Calculated properties

When Co3Sn2S2 (space group R-3m) (no spin) is calculated with rSCAN, the computed bandgap is 0.00 eV. Measurements on Co3Sn2S2 (R-3m) find a band gap of 0 eV (metallic, no gap).
We ran LDA on Al2SeS (space group P3m1) and found that its computed bandgap is 1.13 eV.
We ran SevenNet-0 (machine-learned potential) on Sr2ZrRuO6 (space group C2/m) (-0.8% uniaxial strain along [001]) and found that its energy relative to the unstrained structure is 0.472 meV/atom and its uniaxial stress (+ tensile, − compressive) is -1.376 GPa.
We ran WC on gamma-AlTi and found that its electronic DOS in a window of about ±0.2 eV centered on the Fermi energy is 0.911 states/eV per atom and its Fermi-surface average of vF is 3.667 10⁵ m/s.
When a 2D sheet of Sb₂Te₃ is calculated with LDA (remark: without LO-TO splitting), the highest-frequency Γ mode without LO–TO splitting is 182 1/cm.
We ran PBEsol on BaFCl (space group P4/nmm) (-1.5% biaxial strain in the (100) plane) and found that its effective mass of electrons is 0.54 m_0.
When SnAuNd (space group P6₃mc) is calculated with PBE, the net magnetization is 1.18 Bohr magnetons per atom.
We ran PBE0 on MoW₃Se₇Te (space group Cm) (+2.25% shear strain between [001] and [010]) and found that its computed minimum vertical band gap is 2.334 eV.